Computed values

crystal & space group & system & functional & remark & result & expt. \\
\hline
PdNiSi2 & Pmn2_1 & - & PBEsol & - & formation energy -0.6 eV/atom & - \\
Mn5CdTe & P4/mmm & - & MACE-MPA-0 (machine-learned potential) & - & formation energy 0.3 eV/atom & - \\
Te2P2O9 & Cc & under uniaxial strain of +1.5% in the [100] direction, other dimensions fixed & PBEsol & - & calculated smallest direct gap 3.636 eV & unstrained Te2P2O9 (Cc): band gap = 4.3 eV \\
MgZnTi2O6 & Cm & - & r2SCAN & doubtful: it includes the strain energy of another functional's geometry & formation energy -2.9 eV/atom & - \\
ZrCuPb2 & P4/nmm & +1.2% (001) biaxial strain & LDA & - & density of states within about 0.2 eV of the Fermi level 0.506 states/eV per atom & - \\
TaNbCo4 & P-3m1 & - & PBE & - & volume 13 Å³/atom & - \\
MnS & R-3m & under uniaxial strain of +1.6% in the [0001] direction, other dimensions fixed & PBE & - & magnetic moment 0.0 μB/atom & - \\
NaLiClBr & R3m & pressurized to 0.5 GPa & optB88-vdW & - & volume 21 Å³/atom & - \\
In4AlP2Sb3 & Imm2 & -1% biaxial strain in the (001) plane & SCAN & doubtful: the gap is so narrow that the bands may be crossed or inverted & calculated band gap 0.1 eV & - \\
PbSi5N8 & R-3m & biaxially strained by +4.5% in the (0001) plane, cell otherwise fixed & HSE06@PBE & - & calculated smallest direct gap 1.940 eV & - \\
Si3Ge3N8 & Pm & +2.4% biaxial strain in the (001) plane, other dimensions held & PET-OMat-S (machine-learned potential) & - & energy relative to the unstrained cell 18.67 meV/atom; mean in-plane stress, positive in tension 10.26 GPa & - \\
InAlAsSb & P3m1 & - & MACE-MPA-0 (machine-learned potential) & - & formation energy -0.2 eV/atom & - \\
LiSbSe2 & - & nanosheet, -1% in-plane biaxial strain & PBEsol & - & mean distance to the nearest neighbour 2.659 Å; height between the outermost atoms 8.771 Å; shortest distance from Se to its first shell of neighbours 2.513 Å; longest distance from Se to its first shell of neighbours 2.949 Å & - \\
Li2MgSnGe2 & R3m & - & LDA & - & density of states within about 0.2 eV of the Fermi level 0.167 states/eV per atom & - \\
Cd3Te3O10 & P2_1 & - & PBE & - & hole mass (harmonic mean over directions) 2.810 m_e & - \\
Ag5CuGaSn & Pmm2 & - & revPBE+D3(BJ) & - & density of states within about 0.2 eV of the Fermi level 0.267 states/eV per atom & - \\